Simulation summary

With r²SCAN+rVV10, we obtain for ZnSb (space group P-1) a V/N of 25.7 Å³ per atom. When ZnSb (Pbca) is measured, the volume is 24.41 Å³/atom (diffraction).
With r²SCAN, we obtain for NiPtZr2 (space group No. 11) a V/N of 17.9 Å³ per atom.
Calculations on HfTaSe (space group P4/nmm) with r²SCAN+rVV10 yield a V/N of 19.9 Å³ per atom.
Calculations on O6OsRbSb (space group No. 74) with r²SCAN yield a V/N of 14.7 Å³ per atom.
Calculations on Bi2Pd2Te (space group No. 36) with r²SCAN yield a V/N of 23.8 Å³ per atom.
With r²SCAN, we obtain for CuNi5 (space group No. 187) a V/N of 10.7 Å³ per atom.
With r²SCAN, we obtain for AgGe4Rb3 (space group No. 59) a V/N of 33.5 Å³ per atom.
Calculations on HfO3Pu (space group No. 62) with r²SCAN yield a V/N of 13.5 Å³ per atom.
Calculations on Pt12TaY3 (space group No. 123) with r²SCAN yield a V/N of 16.8 Å³ per atom.
With r²SCAN, we obtain for CrMnAlB2 (space group Amm2) a V/N of 9.4 Å³ per atom.
With r²SCAN, we obtain for In3La5Y (space group No. 193) a V/N of 32.3 Å³ per atom.
With r²SCAN+rVV10, we obtain for Cs2P3 (space group No. 69) a V/N of 35.0 Å³ per atom. Experimentally, Cs2P3 (Fmmm) has a volume of 35.29 Å³/atom (diffraction).
Calculations on Pd2ScY (space group No. 123) with r²SCAN yield a V/N of 19.6 Å³ per atom.
Calculations on F3NaTl2 (space group No. 71) with r²SCAN+rVV10 yield a V/N of 17.6 Å³ per atom.
Calculations on Ba5Sr2Ca5 (space group C2/m) with r²SCAN yield a V/N of 54.0 Å³ per atom.
Calculations on AlCl4SbSe (space group No. 82) with r²SCAN+rVV10 yield a V/N of 27.6 Å³ per atom.
Calculations on Ca2Ni4ZnGe3 (space group P-4m2) with r²SCAN yield a V/N of 16.1 Å³ per atom.
Calculations on CsRbS2SnTe (space group No. 12) with r²SCAN+rVV10 yield a V/N of 37.0 Å³ per atom.
With r²SCAN, we obtain for Al4Au3RhY2 (space group No. 115) a V/N of 18.9 Å³ per atom.
Calculations on AgMgPt (space group No. 12) with r²SCAN yield a V/N of 16.3 Å³ per atom.
Calculations on AuPSr5 (space group No. 11) with r²SCAN yield a V/N of 42.4 Å³ per atom.
Calculations on Co4TiW (space group No. 216) with r²SCAN yield a V/N of 12.3 Å³ per atom.
Calculations on Au4Ga3GeY2 (space group No. 115) with r²SCAN yield a V/N of 19.7 Å³ per atom.
With r²SCAN, we obtain for Mg2SrZn3 (space group No. 63) a V/N of 22.4 Å³ per atom.